- MgZn3O4 (P3m1): HSE06@PBE calculated band gap 2.88 eV; vs observed: Mg0.25Zn0.75O (alloy, wurtzite, P63mc): band gap = 3.8 eV (film, 300 K, optical absorption)
- tetragonal perovskite HfSrO3, (100) face, slab thickness = 8.6 Å: PBEsol specific surface energy 1.33 J/m2